Simulation summary

compound  symmetry  case  measured  method  remark  result
Mo2CrIr5  No. 38  neutral V_Mo (next to 2 Cr, 8 Ir and 2 Mo), 32-atom supercell  -  hybrid DFT (HSE06)  -  density of electronic states g(E) within roughly 0.4 eV on either side of the Fermi level 0.533 states/eV per atom
Zr3O  R-3c  Pb substituting for Zr, 1 in 24  -  rev-vdW-DF2  -  density of electronic states g(E) within roughly 0.4 eV on either side of the Fermi level 0.658 states/eV per atom
PdAg4Zn5(101) surface  No. 123  9.1 Å thin film  -  HSE12s  doubtful: it includes the strain energy of another functional's geometry  E_surf 1.1 J/m²
Ba2ZnSn  P21/m  (010) surface, 9.6 Å film  -  DFT (r2SCAN)  -  E_vac − E_CBM 2.3 eV
La2Pd4AuSb3  No. 21  Cd_Sb (4-fold site), 1 out of 9  -  DFT (r2SCAN)  -  substitutional energy 0.9 eV
PuSe  Fm-3m  -  volume 24.05 Å³/atom (diffraction)  rVV10  -  average volume per atom 26 A^3/atom
MnP-type IrSi  Pnma  (110) surface, 5.6 Å film  -  hybrid DFT (HSE06)  -  computed E_gap 0.0 eV
Ti3SnC(100) surface  No. 127  5.9 Å thin film  -  DFT (PBEsol)  -  E_surf 2.3 J/m²
Hf2Pt3Pd(110) surface  No. 99  4.8 Å thin film  -  DFT (r2SCAN)  -  vacuum work function 4.4 eV
MoSi7C8  No. 119  Bi_Si (site 2 of 2), 1 out of 14  -  PBEsol+DMFT  -  largest persistent d-electron local moment in the paramagnet 1.307 μ_B; largest instantaneous d-shell moment m_inst 2.075 μ_B
EuAuAs  No. 194  -  saturation moment per atom 2.533 μB (in a saturating field, along c, 1.7 K, magnetisation isotherm)  HISS  -  net spin moment 2.3 μB per atom
SrPtGa(11-20) surface  No. 187  4.3 Å thin film  -  hybrid DFT (HSE06)  doubtful  density of electronic states g(E) within roughly 0.2 eV on either side of the Fermi level 0.372 states/eV per atom
LiCdInTe2Se  No. 1  -  -  r2SCAN+D4  -  mixing energy relative to LiCdInSe3 and LiCdInTe3 in the Cm structure -6.824 meV atom⁻¹
cubic YSn3(111) surface  -  5.4 Å thin film  -  DFT (r2SCAN)  -  E_surf 0.6 J/m²
AlPd11Sn4  Ama2  far pair  -  SG4  doubtful: it includes the strain energy of another functional's geometry  pair association energy (negative favors association) 0.580 eV
ZrO2  No. 60  -  ZrO2 (monoclinic, P21/c): shear modulus 97 GPa (polycrystal, extrapolated to zero porosity); ZrO2 (phase not stated): Young's modulus 210 GPa (approximate), Poisson's ratio 0.31 (298 K), longitudinal speed of sound 7020 m/s (ceramic, sample density 5.70 g/cm3), transverse speed of sound 3660 m/s (ceramic, sample density 5.70 g/cm3)  DFT (PBEsol)  -  hole effective mass (harmonic mean over directions) 1.994 m_0; VRH shear modulus G 48.93 GPa; E_VRH 128.3 GPa; polycrystalline Poisson's ratio ν (Hill average) 0.311; longitudinal wave velocity of the polycrystalline aggregate 5.659 km/s; transverse wave speed cT in a polycrystalline solid 2.963 km/s
NiCr2TiO6  No. 146  Bi_Ti, 1 out of 4  -  DFT (PBEsol)  -  net spin magnetic moment per cell 15 μ_B; maximum local spin moment 2.386 μ_B
Al2AsSb  Pm  neutral Al interstitial, 24-atom cell, from the pure elements  -  PET-OMAD-S (machine-learned potential)  -  energy of formation 1.8 eV
Sc6PtTe2  P-62m  (10-10) surface, 20.1 Å film  -  hybrid DFT (HSE06)  -  vacuum work function 3.3 eV
GeS2  No. 137  Cd_Ge, 1 out of 8  -  rev-vdW-DF2  doubtful  substitutional energy 1.5 eV
Zr3CuAl3Si2  No. 157  Pb_Al, 1 out of 9  -  r2SCAN+SOC  -  substitutional energy 2.4 eV
ZnGaAsS(11-20) surface  No. 160  13.7 Å thin film  -  DFT (r2SCAN)  -  IP 5.5 eV
MoIr5Al4  No. 123  -  -  HSE03  doubtful  density of electronic states g(E) within roughly 0.4 eV on either side of the Fermi level 0.206 states/eV per atom
SrFeB(100) surface  No. 129  7.4 Å thin film  -  hybrid DFT (HSE06)  doubtful: it includes the strain energy of another functional's geometry  E_surf 1.2 J/m²
La2Ni2GeSi  P4mm  As substituting for Si, 1 in 4  -  DFT (LDA)  doubtful: it includes the strain energy of another functional's geometry  substitutional energy -0.6 eV
BaSi2  P4332  Cr substituting for Si, 1 in 16  -  DFT (LDA)  -  computed gap between the highest occupied and lowest unoccupied levels 0.000 eV
MnBi2S4  No. 12  neutral V_Bi (6-fold site), 28-atom supercell  -  r2SCAN+rVV10  not the ground state  net spin magnetic moment per cell 17 μ_B; maximum local spin moment 4.412 μ_B
CaAuBi  F-43m  (110) surface, 19.4 Å film  -  r2SCAN-L  doubtful: it includes the strain energy of another functional's geometry  E_surf 0.7 J/m²
ordered In0.6Ga0.4N  No. 44  neutral Ga_In (site 1 of 2), 30-site supercell, all Δμ = 0 relative to the elemental phases  -  hybrid DFT (HSE06)  doubtful: it includes the strain energy of another functional's geometry  energy of formation -1.1 eV
WIr8  No. 139  -  -  DFT (r2SCAN)  -  density of electronic states g(E) within roughly 0.4 eV on either side of the Fermi level 0.760 states/eV per atom
V3S4  No. 176  Te_S (4-fold site), 1 out of 16  -  r2SCAN+D3(BJ)-ATM  doubtful: it includes the strain energy of another functional's geometry  substitutional energy 1.6 eV
Ta3Mo8  No. 12  -  -  EAM (force field)  without LO-TO splitting  ω_max(Γ) 253 cm-1